* RuFe2Co (P4/mmm): PBE E_form 0.09 eV per atom
* Sn2SSe3 (P3m1), -1% biaxial strain in the (0001) plane: PBE+D3(BJ) calculated lowest direct bandgap 0.897 eV
* tantalum rhenium boride (TaReB) (Fmmm, No. 69): WC density of states N(E) averaged over approximately EF ± 0.2 eV 0.594 states/eV per atom
* niobium tungsten vanadium oxide (Nb2WVO8) (C2/m, No. 12), +0.8% (100) biaxial strain: revPBE (remark: not the ground state) net spin moment 0.20 Bohr magnetons per atom
* Ga4PAs3 (P3m1, No. 156), P = 1.5 GPa: GW (G0W0@PBE) calculated lowest direct bandgap 1.294 eV; vs observed: Ga4PAs3 (alloy, F-43m): band gap 1.72 eV (film, photoluminescence)
* cesium zinc tin selenide (Cs6ZnSnSe6) (Cm, No. 8), at the lattice parameters of Cs6ZnSnS6: PBE0@PBE calculated lowest direct bandgap 3.390 eV
* strontium zirconium titanium oxide (Sr2ZrTiO6) (Fm-3m, No. 225): rigid-ion Morse (force field) lowest zone-center optical phonon frequency (negative if imaginary) -74.22 cm-1
* tungsten carbide (W2C) (Pnnm, No. 58): PBE (remark: doubtful: it includes the strain energy of another functional's geometry) ΔE relative to Pbcn 5.17 meV atom⁻¹